1T-TaSe₂ [#164], under biaxial strain of -4.5% in the (0001) plane / DFT-LDA (remark: without LO-TO splitting) / top zone-centre optical mode: 283 1/cm
GaIn₂As₃ [#119], under biaxial strain of -1.2% in the (001) plane / PET-OMat-S (machine-learned potential) (remark: without LO-TO splitting) / top zone-centre optical mode: 234 1/cm
Ga₂AlN₃ [#44] / DFT (PBEsol) (remark: without LO-TO splitting) / top zone-centre optical mode: 698 1/cm
ordered W₀.₅Mo₀.₅O₃ [#38] / r2SCAN meta-GGA (remark: without LO-TO splitting) / top zone-centre optical mode: 985 1/cm
Cd3SnS2Se2 [P3m1] / RPBE (remark: without LO-TO splitting) / top zone-centre optical mode: 260 1/cm
Cs2CuAlI6 [Fm-3m] / r2SCAN meta-GGA (remark: without LO-TO splitting) / top zone-centre optical mode: 200 1/cm
Al₄GaIn₂As₇ [#44] / PET-OMAD-S (machine-learned potential) (remark: without LO-TO splitting) / top zone-centre optical mode: 355 1/cm
AgTi₂ [#139], +1.5% uniaxial deformation along [110] / DFT-LDA (remark: without LO-TO splitting) / top zone-centre optical mode: 303 1/cm
FeBr₂ [#136] / vdW-DF-C09 (remark: not the ground state; without LO-TO splitting) / top zone-centre optical mode: 212 1/cm
InSe, sheet / PET-MAD-S 1.6 (machine-learned potential) (remark: without LO-TO splitting) / top zone-centre optical mode: 230 1/cm
MoSeTe [#160], under biaxial strain of +2.4% in the (0001) plane / DFT-LDA (remark: without LO-TO splitting) / top zone-centre optical mode: 314 1/cm
ordered CoGe₀.₂₅Si₀.₇₅ [#146], [0001] axis strained by +1.5%, remaining dimensions unchanged / MACE-MPA-0 (machine-learned potential) (remark: without LO-TO splitting) / top zone-centre optical mode: 393 1/cm
La2RuSbO6 [Fm-3m] / DFT-LDA (remark: without LO-TO splitting) / top zone-centre optical mode: 692 1/cm
alpha-Li₂O, under biaxial strain of -1.6% in the (111) plane / DFT (PBEsol) (remark: without LO-TO splitting) / top zone-centre optical mode: 553 1/cm; vs lab value: unstrained Li2O (antifluorite, Fm-3m): highest zone-centre phonon = 520 cm⁻¹ (powder, Raman spectroscopy)
1T-RhTe₂ / DFT (PBE) (remark: without LO-TO splitting) / top zone-centre optical mode: 181 1/cm
ZrS2, sheet, +1.5% uniaxial strain along a shortest lattice vector / GFN1-xTB (tight binding) (remark: without LO-TO splitting) / top zone-centre optical mode: 279 1/cm